Crystal & Space group & System & Method & Remark & Result & experimental value \\
\hline
UB4O8 & C2/c & - & HSE06 hybrid DFT & - & calculated smallest direct gap 3.34 eV; density 6.13 g/cc; signed distance to the hull of all other phases (positive above) 1 meV/atom & - \\
ferberite (FeWO$_4$) & P2/c, no. 13 & - & r²SCAN+U & - & enthalpy of formation -2.04 eV per atom & formation enthalpy = -1155 kJ/mol (powder, 298.15 K) \\
Li6InN3 & Cc & - & r2SCAN meta-GGA & - & enthalpy of formation -0.43 eV per atom & - \\
BaNiGeO & P4/nmm, no. 129 & compare: mixture & GGA-PBEsol & - & band gap calculated with the PBEsol functional 0.00 eV & - \\
Cs8TlPb8Br23 & Cm & (121) surface & r²SCAN+rVV10 & - & specific surface energy 0.24 J m-2 & - \\
(0001) Li$_2$Ni$_2$Ga$_3$ surface & R$\bar{3}$m, no. 166 & sites: 1 & RPA, on RPBE's structures & - & E$_{ads}$^RPA(H$_2$O) -0.47 eV & - \\
IrO2 & Pbcn & - & r2SCAN meta-GGA & - & density 11.82 g/cc; signed distance to the hull of all other phases (positive above) 92 meV/atom; cohesion energy 5.13 eV per atom; DOS at E$_F$ 0.67 per eV per atom & IrO2 (tetragonal, P42/mnm): density = 11.66 g/cm³, cohesive energy = 4.6736 eV per atom (0 K) \\
CaMgS$_2$ & P3m1, no. 156 & - & r²SCAN+rVV10, without spin-orbit coupling, at 300 K & - & electron density-of-states effective mass 0.91 m₀; DOS effective mass m$_d$* for holes 4.86 m₀ & - \\
InSe$_3$ & P1, no. 1 & - & r²SCAN+rVV10 & - & average volume per atom 29.0 Å³ per atom & - \\
LiBiO$_3$ & Pccn, no. 56 & element: O, face: (0 0 1) & r2SCAN meta-GGA & - & formation energy of a surface O vacancy -0.68 eV & - \\
Hf2SnN MAX phase & P63/mmc & - & GGA-PBEsol & - & enthalpy of formation -1.15 eV per atom & - \\
(0 2 3) MnTaN$_2$ surface & Cmcm, no. 63 & - & r²SCAN+rVV10 & perhaps lowered by a distortion & specific surface energy 2.20 J m-2 & - \\
CoAlO$_3$ & R$\bar{3}$, no. 148 & - & r2SCAN meta-GGA & - & total magnetic moment per atom 0.00 μ_B/atom & - \\
Pd(SeO$_3$)$_2$ & P$\bar{3}$, no. 147 & - & r²SCAN+rVV10 & - & calculated smallest direct gap 1.70 eV & - \\
La$_2$HfO$_5$ & C2/c, no. 15 & - & HSE06 hybrid DFT & - & total magnetic moment per atom 0.00 μ_B/atom & - \\
Cd$_2$Sb$_2$O$_7$ & Imma, no. 74 & - & HSE06 hybrid DFT & - & calculated E$_{gap}$ 2.60 eV & - \\